DFT-r2SCAN gives MgNbOsAl (space group F-43m) an atomic volume of 15 Å³ per atom.
DFT-HSE06 predicts that CSe2 (space group Cmce) has a calculated lowest direct bandgap of 2.814 eV.
DFT-PBEsol gives Sb4MnSe8 (space group R-3m) ((0001) biaxial strain, ε = +0.8%) a lattice constant a of 7.846 Å, a length of lattice vector c of 18.38 Å, a volumetric mass density of 5.968 g/cc, an average distance from each atom to its closest neighbor of 2.698 Å, a distance from antimony to the closest atom in its first coordination shell of 2.811 Å and a longest Sb bond length in the first coordination shell of 2.882 Å.
DFT-r2SCAN gives Na2Ta2Se3S (space group P3m1) (+2% biaxial strain in the (0001) plane) (remark: doubtful) an electron band mass of 0.58 m_e.
DFT-r2SCAN predicts that Al3N2As (space group I-4m2) has a density of electronic states g(E) within roughly 0.2 eV on either side of the Fermi level of 0.047 states/eV per atom.
vdW-DF gives YCrO3 (space group Pnma) (-0.8% uniaxial strain along [100]) (remark: not the ground state) a directional harmonic mean hole mass ⟨1/mh*⟩⁻¹ of 2.429 m_e and a highest spin magnetic moment among all atomic sites of 2.736 Bohr magnetons. In the lab, unstrained YCrO3 (orthorhombic perovskite, Pnma) shows an ordered moment of 2.45 μB (for Cr, 12 K, neutron powder diffraction).
DFT-r2SCAN gives MoRu3 (space group Pmm2) (+1% uniaxial strain parallel to [010]) a longest Ru bond length in the first coordination shell of 2.761 Å and a mean strain normal to the load axis of -0.240 %.
PET-MAD-S 1.6 (machine-learned potential) predicts that K2Au2HfTe4 (space group C222) has a lowest zone-centre optic mode frequency (negative when imaginary) of 16.77 cm-1.
PET-OMat-S (machine-learned potential) gives Co3AgCu3 (space group I4mm) a formation energy of 0.1 eV per atom.
r2SCAN+rVV10 gives LaMn2 (space group Fd-3m) (same cell size and shape as LaAl2) a density of electronic states g(E) within roughly 0.2 eV on either side of the Fermi level of 1.323 states/eV per atom, a spin polarization near EF of -39.14 % and a highest spin magnetic moment among all atomic sites of 3.878 Bohr magnetons.
MACE-MPA-0+D3(BJ) (machine-learned potential) predicts that AlGa3TeSeS2 (space group P1) (P1 order with 50% unlike pairs) has a formation energy of -0.6 eV per atom.
DFT-r2SCAN gives Cs2Rb2Ag2PAs (space group Pm) a directional harmonic mean hole mass ⟨1/mh*⟩⁻¹ of 1.610 m_e.